First-principles data

* La2Ni3Pt (space group R-3m), lattice fixed to that of Ca2PtNi3: MACE-MPA-0 (machine-learned potential) elastic stiffness constant C44 37.12 GPa, ν_H 0.376, longitudinal acoustic velocity (polycrystalline average) 4.362 km/s, aggregate shear-wave velocity V_S 1.946 km/s, Debye temperature Θ_D from the average sound velocity 257.9 K
* ordered CsSrP0.5As0.5 (space group P4mm), -1.5% (001) biaxial strain: PET-OMAD-S (machine-learned potential) E(ε) − E(0) 1.843 meV per atom, mean biaxial stress (tension positive) -0.520 GPa
* BiIrTi6 (space group Pm-3), P = 6 GPa: MGGAC density of electronic states g(E) within roughly 0.2 eV on either side of the Fermi level 0.933 states/eV per atom
* inverse Heusler FeGaTi2 (space group F-43m): TM density of electronic states g(E) within roughly 0.2 eV on either side of the Fermi level 1.676 states/eV per atom, average Fermi velocity 1.504 10⁵ m/s
* C20H12F2N4O4 (space group C2/c), +1.5% (100) biaxial strain: rVV10 lattice parameter a 10.08 angstrom, lattice parameter b 9.741 angstrom, c-axis length 17.43 angstrom, ρ 1.617 g/cm^3, ⟨d_NN⟩ 1.186 angstrom, minimum distance from N to its nearest neighbors 1.337 angstrom [measured: C20H12F2N4O4 (C2/c): a = 10.8, b = 9.616, c = 17.421 Å (single crystal, 293 K, single-crystal diffraction, on the paper's own axes)]
* TiSb2O6F2 (space group P-3m1): SevenNet-0+D3(BJ) (machine-learned potential) (remark: doubtful: it relaxed to a cell whose proportions differ from the given one's by over 8%; without LO-TO splitting) highest optical phonon frequency at Γ 905 1/cm
* F2Ir2SeTe (space group P3m1), P3m1 configuration, 25% heteroatomic pairs: RPA@r2SCAN E_rel (reference: P3m1 ordering, 50% unlike pairs) 391.0 meV per atom
* elpasolite AgBiCl6Cs2, -1.5% (001) biaxial strain: SCAN+rVV10 hole effective mass m_h* harmonically averaged over directions 0.418 m0
* Ca4GaNi4 (space group C2/m): HISS computed band gap 0.00 eV
* CuLa3N3 (space group P4/mmm): HSE06 computed band gap 0.00 eV
* CsLaSTe (space group R3m): r²SCAN computed band gap 1.98 eV
* AlCa2NbO6 (space group Fm-3m): r2SCANh computed band gap 4.35 eV